compound & space group & case & method & remark & result & measured \\
\hline
Ni2In3 & P-3m1 & +0.5% biaxial strain in the (11-20) plane & LDA & - & mean density of states in a window of roughly ±0.2 eV centred on EF 0.321 states/eV per atom; average in-plane stress (σxx + σyy)/2 (tensile > 0) 1.003 GPa & - \\
Pb2SnHf3O9 & P-3m1 & - & PBE & - & calculated direct band gap 2.204 eV & - \\
Nb3AsP2 & C2 & +1.6% biaxial strain in the (001) plane, other dimensions held & r2SCAN & - & avg. NN distance rNN 2.563 Å; minimum distance from P to its nearest neighbors 2.546 Å; largest P–ligand distance in the first coordination shell 2.623 Å & - \\
Fe5Co3B4 & Cm & -1.6% biaxial strain in the (010) plane & MACE-MPA-0 (machine-learned potential) & - & E_strain 6.988 meV per atom; average in-plane stress (σxx + σyy)/2 (tensile > 0) -8.080 GPa & - \\
MgCdS2 & P3m1 & +1% uniaxial strain along [1-100] & PBE & - & total (electronic + ionic) dielectric constant 8.1 & - \\
Sr2TiSnO6 & P4/mmm & - & LAK & doubtful: it includes the strain energy of another functional's geometry & ΔEf -2.99 eV per atom & - \\
Sc4InGaN6 & C2/m & -1.5% biaxial strain in the (001) plane & PBE & - & cell volume per atom 11.3 Å³ per atom & - \\
YAl2Si2 & P-3m1 & at 8 GPa & PBE & - & calculated energy gap 0.00 eV & YAl2Si2 (CaAl2Si2 type, P-3m1) at ambient pressure: band gap 0 eV (a metal, no gap) \\
CuAu-type LiBi & - & +2.4% uniaxial strain along [100] & r2SCAN & doubtful: the k-mesh, or the interpolation on it, may be too coarse; without LO-TO splitting & ω_max(Γ) 245 1/cm & - \\
Mg2AsBr & R3m & at 2 GPa & HSE06@PBE & - & calculated energy gap 0.88 eV & - \\
FePtNi6 & Fm-3m & -1% biaxial strain in the (111) plane & EAM (force field) & - & cell volume per atom 10.9 Å³ per atom & - \\
In3AlSe4 & I-42m & - & PBEsol & - & cell volume per atom 25.6 Å³ per atom & - \\
In3GaTe2Se2 & P3m1 & +1% biaxial strain in the (0001) plane & HSE06 & - & calculated direct band gap 0.681 eV & - \\
FeGa2S4 & - & nanosheet, +1.5% biaxial strain in its plane & PBE & - & vacuum work function 4.22 eV & - \\
IrCu & P-6m2 & - & r2SCAN & - & mean density of states in a window of roughly ±0.2 eV centred on EF 1.166 states/eV per atom; ⟨vF⟩ 3.036 10⁵ m/s & - \\
ferroelectric LiTaO3 & R3c & +2.4% biaxial strain in the (0001) plane & PBE & doubtful & hole effective mass (harmonic mean over directions) 2.344 m0 & - \\
Si2CGe & P-4m2 & -2% biaxial strain in the (001) plane & LDA & doubtful & E_strain 7.809 meV per atom & - \\
24R-SiC & R3m & +1% biaxial strain in the (0001) plane & MACE-MPA-0 (machine-learned potential) & - & cell volume per atom 10.7 Å³ per atom & unstrained SiC (24-layer polytype, R3m): volume 10.37 Å³/atom (diffraction) \\
CaCNP & R3m & - & HSEsol & - & calculated energy gap 2.18 eV & - \\
Rb2B2VO6 & R-3m & - & r2SCAN & - & maximum local spin moment 1.040 Bohr magnetons & - \\
PbB2SnO6 & R-3 & - & SevenNet-0 (machine-learned potential) & - & ΔEf -2.03 eV per atom & - \\
ordered GaP0.5Sb0.5 & R3m & at 8 GPa & LDA & - & lowest Γ-point phonon frequency excluding acoustic modes (imaginary reported as negative) 40.67 1/cm & - \\
elpasolite Cs2LiLaBr6 & Fm-3m & - & r2SCAN & - & cell volume per atom 36.3 Å³ per atom & - \\
Mn2NiSi & F-43m & on the lattice of Mn2RuSi & PBE & - & mean density of states in a window of roughly ±0.2 eV centred on EF 0.799 states/eV per atom; ⟨vF⟩ 1.242 10⁵ m/s; spin polarization near the Fermi level 63.14 %; maximum local spin moment 2.929 Bohr magnetons & - \\
NaBiO3 & R-3 & on the lattice of NaNbO3 & PBEsol & doubtful & hole effective mass (harmonic mean over directions) 3.501 m0 & - \\
ScCu2GaO4 & P-3m1 & on the lattice of ScCu2InO4 & MACE-MPA-0 (machine-learned potential) & without LO-TO splitting & ω_max(Γ) 612 1/cm & - \\
Ti4AlN5 & R-3m & - & MACE-MPA-0 (machine-learned potential) & - & C44 157.9 GPa; VRH Poisson's ratio 0.242; longitudinal wave speed cL in a polycrystal 9.253 km s⁻¹; vt (polycrystal) 5.401 km s⁻¹; θD^el 845.4 K & - \\
LiCrTiO4 & Imma & +2.4% biaxial strain in the (010) plane & MACE-MPA-0 (machine-learned potential) & - & E_strain 7.564 meV per atom; average in-plane stress (σxx + σyy)/2 (tensile > 0) 4.684 GPa & - \\
WZ InAs & - & - & PET-OMat-S+D3(BJ) (machine-learned potential) & without LO-TO splitting & ω_max(Γ) 209 1/cm & InAs (P63mc): highest zone-centre phonon 217.2 cm⁻¹ (nanostructure, 78 K, Raman scattering) \\
Co7Cu3 & Amm2 & +1% uniaxial strain along [010] & PBEsol & - & mean density of states in a window of roughly ±0.2 eV centred on EF 0.802 states/eV per atom; spin polarization near the Fermi level -55.77 %; maximum local spin moment 1.644 Bohr magnetons; E_strain 0.970 meV per atom; applied uniaxial stress (σ > 0 for tension) 2.711 GPa & - \\
GaInN2 & Cmmm & - & PET-OMat-S (machine-learned potential) & - & cell volume per atom 11.5 Å³ per atom & - \\
WS2 & - & nanosheet, on the lattice of WSe2 & HSE06 & - & electron affinity χ 4.55 eV & - \\